{"compound": "monoclinic InGa7P5As3", "space_group": "Cm", "method": "GFN1-xTB (tight binding)", "cell volume per atom [Å^3/atom]": 23.2}
{"compound": "SnZrS2Se2", "system": "sheet", "method": "r²SCAN", "remark": "doubtful", "electron work function [eV]": 6.23}
{"compound": "trigonal Sc2GaN3", "space_group": "P3m1", "method": "AM05", "electron effective mass m* [m₀]": 0.32}
{"compound": "orthorhombic BaCaZr2O6", "space_group": "Pmm2", "method": "rSCAN", "computed minimum direct band gap [eV]": 4.140}
{"compound": "orthorhombic ordered Cd0.8Hg0.2Te", "space_group": "Imm2", "method": "PBE+D3", "formation energy from the elements [eV atom⁻¹]": -0.34}
{"compound": "HfC", "space_group": "P63mc", "system": "-1.5% biaxial strain in the (0001) plane", "method": "r²SCAN", "E_strained − E_unstrained [meV/atom]": 3.939, "mean in-plane stress σ_∥ (positive = tensile) [GPa]": -2.802}
{"compound": "tetragonal perovskite barium metatitanate", "system": "uniaxial [001] strain of -1%", "method": "PBEsol", "cell volume per atom [Å^3/atom]": 12.7, "experiment": "unstrained BaTiO3 (P4mm): volume = 12.86 Å³/atom (diffraction)"}
{"compound": "trigonal CdZn2Se3", "space_group": "P3m1", "method": "PBEsol", "G_H [GPa]": 22.49, "aggregate Young's modulus Y (VRH) [GPa]": 59.95, "C11 [GPa]": 93.14, "C12 [GPa]": 42.65, "C13 [GPa]": 39.58}
{"compound": "orthorhombic lead(II) zirconate (PbZrO3)", "space_group": "Amm2", "system": "uniaxial [010] strain of -0.75%", "method": "PBEsol", "remark": "without LO-TO splitting", "highest Γ-point phonon frequency [1/cm]": 565}
{"compound": "orthorhombic PtCuAlAs", "space_group": "Pmn21", "method": "MACE-MPA-0 (machine-learned potential)", "remark": "doubtful: it relaxed to a cell whose proportions differ from the given one's by over 8%", "B_0 [GPa]": 108}
{"compound": "orthorhombic WVSi2", "space_group": "Pmc21", "method": "PBEsol", "electronic DOS in a window of about ±0.2 eV centered on the Fermi energy [states/eV per atom]": 0.625, "degree of spin polarisation around E_F [%]": -12.35, "maximum site-projected spin moment [μ_B]": 0.584}
{"compound": "rhombohedral Zr3Mo2N5", "space_group": "R-3m", "system": "(0001)-plane biaxial strain: -1.5%", "method": "PBEsol", "strain perpendicular to the (0001) plane [%]": 1.618}
{"compound": "monoclinic GaAl3Sb2As2", "space_group": "Pm", "system": "uniaxial [010] strain of +1%", "method": "GLLB-SC", "computed energy band gap [eV]": 0.78}
{"compound": "orthorhombic AgCuCoSn", "space_group": "Pmm2", "system": "shear strain of +1.5% between the [010] and [100] directions", "method": "PBEsol", "average nearest-neighbour interatomic distance [Å]": 2.618, "shortest Ag–neighbor distance in the first coordination shell [Å]": 2.721, "distance from Ag to its farthest first-shell neighbor [Å]": 2.962}
{"compound": "tetragonal diindium pentatelluride (In2Te5)", "space_group": "I4/m", "method": "HSE06@PBE", "computed minimum direct band gap [eV]": 1.338}
{"compound": "TiNbCu4", "space_group": "F-43m", "method": "LDA", "remark": "doubtful: it includes the strain energy of another functional's geometry", "formation energy from the elements [eV atom⁻¹]": 0.07}
{"compound": "triclinic yttrium orthoniobate (YNbO4)", "space_group": "P-1", "method": "SevenNet-0 (machine-learned potential)", "Debye temperature (elastic) [K]": 359.6}
{"compound": "HfTi3TaN5", "space_group": "R3m", "method": "SevenNet-l3i5 (machine-learned potential)", "C44 [GPa]": 131.3}
{"compound": "orthorhombic ordered TaAs0.5P0.5", "space_group": "Imm2", "method": "PET-OMat-S (machine-learned potential)", "remark": "without LO-TO splitting", "highest Γ-point phonon frequency [1/cm]": 377}
{"compound": "rhombohedral ordered Cd0.5Zn0.5S", "space_group": "R3m", "system": "(10-10) in-plane biaxial strain of -1.5%, no out-of-plane cell relaxation", "method": "Stillinger-Weber (force field)", "lowest q = 0 optical phonon frequency ν_opt (minus sign if imaginary) [1/cm]": 107.9}
{"compound": "TiTa", "space_group": "P4/mmm", "method": "EAM (force field)", "cell volume per atom [Å^3/atom]": 17.5}
{"compound": "AlB2-type ScB2", "space_group": "P6/mmm", "method": "PBEsol", "Debye temperature (elastic) [K]": 1121, "experiment": "Debye temperature = 790 K (AlB2 type, calorimetric, corrected value from low-temperature heat capacity)"}
{"compound": "hexagonal indium mononitride (InN)", "space_group": "P63/mmc", "method": "HSE06", "computed energy band gap [eV]": 0.42, "experiment": "InN (P63mc): band gap = 0.7 eV (approximate)"}
{"compound": "TaBi2SbO10", "space_group": "P4mm", "system": "at 3 GPa", "method": "PET-OMat-S (machine-learned potential)", "cell volume per atom [Å^3/atom]": 20.2}
{"compound": "tetragonal Pb3Ti2SnO9", "space_group": "P4mm", "method": "PBEsol", "formation energy from the elements [eV atom⁻¹]": -2.10}
{"compound": "trigonal MgZn7S6Se2", "space_group": "P3m1", "method": "PBEsol+D3(BJ)", "m_h* (harmonic average over directions) [m₀]": 0.392}
{"compound": "trigonal ordered Ga0.5Al0.5N", "space_group": "P3m1", "system": "constrained to the InAlN2 lattice", "method": "SevenNet-l3i5 (machine-learned potential)", "B_0 [GPa]": 97}
{"compound": "trigonal platinum disulphide (PtS2)", "space_group": "P-3m1", "method": "optB88-vdW", "lowest q = 0 optical phonon frequency ν_opt (minus sign if imaginary) [1/cm]": 288.6}
{"compound": "tetragonal disodium disilicate (Na2Si2O5)", "space_group": "I41/a", "method": "PBEsol", "cell volume per atom [Å^3/atom]": 14.8, "experiment": "volume = 14.04 Å³/atom (diffraction)"}
{"compound": "PdO2", "space_group": "I41/amd", "method": "r²SCAN", "remark": "doubtful: it includes the strain energy of another functional's geometry", "energy relative to the rutile phase [meV/atom]": 175.9}
{"compound": "monoclinic LaYCo4Au4As4", "space_group": "Pm", "system": "uniaxial [100] strain of -1%", "method": "MACE-MPA-0 (machine-learned potential)", "cell volume per atom [Å^3/atom]": 17.4}
{"compound": "face-centered cubic molybdenum", "method": "LAK", "cell volume per atom [Å^3/atom]": 16.6, "experiment": "Mo (Im-3m): volume = 15.59 Å³/atom (diffraction)"}